DFT results

I-AuBr (space group I41/amd), +3% biaxial strain in the (001) plane by optB88-vdW -> volume 30 Å³ per atom; vs observed: unstrained AuBr (I41/amd): volume = 27.85 Å³/atom (diffraction)
Cu₂GaGd₂ (space group Cmce, #64) by PBE+U -> volume 21 Å³ per atom